{"compound": "tetragonal Sc2RuCu2", "space_group": "I4/mmm", "method": "PET-OMat-S (machine-learned potential)", "atomic volume [Å³ per atom]": 16}
{"compound": "rhombohedral BaPdCuGa", "space_group": "R3m", "system": "-1.5% biaxial strain in the (0001) plane", "method": "HSE", "atomic volume [Å³ per atom]": 23}
{"compound": "monoclinic In2Ga2PNAs2", "space_group": "Pm", "method": "HSEsol", "atomic volume [Å³ per atom]": 21}
{"compound": "trigonal Zn6S3Se2Te", "space_group": "P31m", "method": "GGA-PBEsol", "atomic volume [Å³ per atom]": 22}
{"compound": "rhombohedral Nb2W3", "space_group": "R-3m", "method": "GGA-PBEsol", "atomic volume [Å³ per atom]": 16}
{"compound": "MgCdAl4O8", "space_group": "F-43m", "method": "MACE-MPA-0 (machine-learned potential)", "atomic volume [Å³ per atom]": 10}
{"compound": "MnNiCu2", "space_group": "I-4m2", "method": "GGA-PBEsol", "atomic volume [Å³ per atom]": 11}
{"compound": "tetragonal ordered BeSe0.4Te0.6", "space_group": "I-4m2", "system": "at 6 GPa", "method": "r²SCAN", "atomic volume [Å³ per atom]": 19}
{"compound": "trigonal CsKAg2Te2", "space_group": "P-3m1", "method": "r²SCAN", "atomic volume [Å³ per atom]": 35}
{"compound": "orthorhombic InS (indium monosulfide)", "space_group": "Pnnm", "system": "+1% biaxial strain in the (001) plane", "method": "vdW-DF2", "atomic volume [Å³ per atom]": 29, "observed": "unstrained InS (Pnnm): volume = 23.29 Å³/atom (diffraction)"}
{"compound": "Mg3ZnSe4", "space_group": "R-3m", "method": "GGA-PBEsol", "atomic volume [Å³ per atom]": 20}
{"compound": "rhombohedral SrCaAsI", "space_group": "R3m", "method": "GGA-PBEsol", "atomic volume [Å³ per atom]": 32}